With r2SCAN+rVV10 shifted to the HSE06 gap, we obtain for ClHgTe (C2/m, monoclinic) a refractive index n (λ → ∞) of 2.71, an ε_inf of 7.35, an index of refraction at 589 nm of 3.07, a zero-frequency electronic birefringence Δn(0) of 0.718, a birefringence at a wavelength of 589 nm of 1.026 and an optical absorption edge at 1 μm⁻¹ (direct transitions only) of 1.56 eV. Calculations on Au2RhZr (P4/nmm, tetragonal) with r²SCAN yield a Bader volume averaged over Zr sites of 12.7 Å3, a Bader volume averaged over Rh sites of 17.1 Å3 and a Bader volume averaged over Au sites of 19.6 Å3. With r²SCAN, we obtain for YMg2Al9 (R-3m) an Y 4d contribution to N(E_F) in states per eV per Y atom of 0.83 and an Al 3p contribution to N(E_F) in states per eV per Al atom of 0.29. Calculations on MnTe2 (Pnnm, orthorhombic) with r²SCAN yield a DOS at E_F of 0.15 per eV per atom. Calculations on AgAlMg2 (Pmmm, orthorhombic) with r²SCAN yield an E_f of -0.07 eV/atom. Calculations on AlRu4Ti5 (P4/mmm, tetragonal) with r²SCAN yield an atomic volume of 14.7 A^3/atom. With r2SCAN+rVV10, we obtain for Fe3IrSi4Sr4 (Pm, monoclinic) an ω_p of 1.24 eV, an rms band velocity at the Fermi level of 1.91 ×10⁵ m/s, a bulk resistivity × electron mean free path of 66.8 ×10⁻¹⁶ Ω m², a minimum plasma energy ħω_p of 0.88 eV, an ω_p,max of 1.53 eV and a resistivity scaling figure of merit ρλ for the best axis of 44.9 ×10⁻¹⁶ Ω m². Calculations on C16H22O14P4Pr2 (P-1, triclinic) with r2SCAN+rVV10 yield a 11 component of the elastic stiffness tensor in Voigt notation of 49.7 GPa, a 12 component of the elastic stiffness tensor in Voigt notation of 28.0 GPa, a 13 component of the elastic stiffness tensor in Voigt notation of 21.1 GPa, a 22 component of the elastic stiffness tensor in Voigt notation of 68.0 GPa, a 23 component of the elastic stiffness tensor in Voigt notation of 28.0 GPa and a 33 component of the elastic stiffness tensor in Voigt notation of 64.1 GPa. With r2SCAN+rVV10, we obtain for BaBi2Sc (C2/m, monoclinic) a DOS at E_F of 0.28 per eV per atom. With r2SCAN+rVV10, we obtain for C6H8N2O4 (P2_1/c, monoclinic) an atomic volume of 9.3 A^3/atom. In the lab, it shows a volume of 10.07 Å³/atom (296 K, diffraction). Calculations on Cr2Te3 (P-31c, trigonal) with r²SCAN yield a fractional change in magnetic moment per fractional change in volume of 0.51 and a bulk modulus of elasticity of 43.5 GPa. Calculations on MoO3 (Pc, monoclinic) with r2SCAN+SOC yield a r²SCAN energy gap with spin-orbit interaction of 2.67 eV. When MoO3 (Pnma) is measured, the optical gap is 3.1 eV (commercial sample, approximate, optical absorption edge). Calculations on KLi3Pa4S12 (Im-3, cubic) with r²SCAN yield an EFG tensor eigenvalue V_zz for K of 0.00 ×10²¹ V/m², an EFG tensor eigenvalue V_zz for Li of 0.172 ×10²¹ V/m², an electric field gradient asymmetry η at the lithium nucleus of 0.10, a Li NQCC (absolute value) of 0.167 MHz, a Li NQR frequency ν_NQR (highest line) of 0.083 MHz and an EFG tensor eigenvalue V_zz for Pa of -1.51 ×10²¹ V/m². Calculations on Br5Cl2Mn2Rb3 (I4/mmm, tetragonal) with r2SCAN+U+rVV10 yield a Bader volume averaged over Rb sites of 29.3 Å3, a Bader volume averaged over Mn sites of 11.8 Å3, a Bader volume averaged over Br sites of 35.4 Å3 and a Bader volume averaged over Cl sites of 38.4 Å3. With r²SCAN, we obtain for Cu3Ni2Sc (P6/mmm, hexagonal) a Sc 3d contribution to N(E_F) in states per eV per Sc atom of 0.66, a Ni 3d contribution to N(E_F) in states per eV per Ni atom of 0.37 and a Cu 3d contribution to N(E_F) in states per eV per Cu atom of 0.12. With r²SCAN, we obtain for CaPb3Zr4O12 (P1) an E_hull of 42 meV atom⁻¹, an atomisation energy per atom of 6.29 eV/atom, a ρ of 7.17 g/cm^3 and an energy of formation including the spin-orbit interaction of -2.869 eV/atom. With r²SCAN, we obtain for CsCuHfS3 (Cmcm, orthorhombic) an atomic volume of 23.8 A^3/atom. Calculations on As2Mn3 (Cmc2_1, orthorhombic) with r²SCAN yield an atomic volume of 17.1 A^3/atom. Calculations on PdPtAu14 (Amm2) with r²SCAN yield an E_f of -0.01 eV/atom. Calculations on Mo2TeSe3 (Pm) with r2SCAN+rVV10 yield a reflectance at a wavelength of 450 nm of 40 %, a reflectance at a wavelength of 550 nm of 38 %, a reflectance at a wavelength of 633 nm of 37 % and a reflectance at a wavelength of 650 nm of 36 %. With r²SCAN, we obtain for SrMnGe (P4/nmm) a 3d orbital population per Mn atom (occupied states) of 5.5, a centroid of the occupied Mn 3d PDOS (E_VBM = 0) of -3.46 eV, a 4s orbital population per Ge atom (occupied states) of 1.6, a centroid of the occupied Ge 4s PDOS (E_VBM = 0) of -8.50 eV, a 4p orbital population per Ge atom (occupied states) of 4.1 and a centroid of the occupied Ge 4p PDOS (E_VBM = 0) of -2.19 eV. With r²SCAN, we obtain for Y2TiAlN (P4/mmm) a μ_Y of 0.07 μB, a μ_Ti of 0.80 μB, a μ_Al of -0.08 μB and a μ_N of -0.08 μB. With r2SCAN+rVV10, we obtain for Br2GdO2Sb (P4mm, tetragonal) a separation of the two highest valence bands in the VBM spin channel of 0.00 eV. Calculations on B2InLi3O6 (P2_1/c, monoclinic) with HSE yield a theoretical E_g of 5.46 eV.